First-principles data

CrMoCl6 (P-31m); HSE06; atomic volume 32 Å^3/atom
(C12H8Cl)Cl (P-1); HSE06+D3; atomic volume 11 Å^3/atom; vs experiment: volume = 10.75 Å³/atom (125 K, diffraction)